Simulation summary

According to r²SCAN, Au_Pt in AlPt3 (Pm-3m, no. 221) (1 out of 24) has a lattice constant a of 3.896 Å, a mean distance from the doped site to its 12 nearest neighbours of 2.782 Å and a change in volume per atom of 0.502 %.

At the r²SCAN+SOC level, a neutral Au vacancy (next to 5 Au, 1 Ca and 4 Pt) in CaPt4Au8 (C2/m) (26-atom cell, from the pure elements) (remark: doubtful: it includes the strain energy of another functional's geometry) shows a defect formation energy of 0.65 eV.

At the HSE06 level, P substituting for N in CaLa2SnN (P2/m) (1 in 6) shows a density of states within about 0.4 eV of the Fermi level of 0.387 states/eV per atom.

At the SevenNet-l3i5 (machine-learned potential) level, V_Ge^{×} (site 1 of 2) in C5Ge2Si5Sn2 (R3m, no. 160) (42-site supercell, all Δμ = 0 relative to the elemental phases) shows a defect formation energy of 0.26 eV.

According to PBEsol, the IrRh8(001) surface (I4/mmm, no. 139) (7.6-Å-thick slab) has a work function of 5.25 eV.

At the PET-OMat-S (machine-learned potential) level, N_i^{×} in Al2C2CrHf3 (P3m1, no. 156) (32-site supercell, all Δμ = 0 relative to the elemental phases) shows a defect formation energy of -1.38 eV.

At the rev-vdW-DF2 level, Ge2LaNi2Zr (P-3m1, no. 164) (remark: doubtful: it includes the strain energy of another functional's geometry) shows an energy of formation of -0.80 eV per atom.

According to HSEsol, the Ge2LaMgRh(100) surface (I-4m2, no. 119) (10.4-Å-thick slab) has a calculated band gap of 0.00 eV.

According to r²SCAN+SOC, Ti_Sn^{×} in CuSnTi2 (P4/mmm, no. 123) (32-atom supercell) has a density of states within about 0.4 eV of the Fermi level of 1.020 states/eV per atom.

According to HSE06, pentacopper silicide (P-62m, no. 189) has a calculated band gap of 0.00 eV.

According to r²SCAN, fcc zirconium has a lattice constant a of 4.529 Å.

According to HSE06, the strontium zinc oxide(100) surface (Pnma, no. 62) (8.7-Å-thick slab) (remark: doubtful: the cells may differ in a second way, such as a distortion that only some of them made, so their differences needn't come from the stated change) has a calculated smallest direct gap of 2.781 eV. In the lab, SrZnO2 (Pnma) shows a band gap of 3.95 eV (nanostructure, optical absorption edge).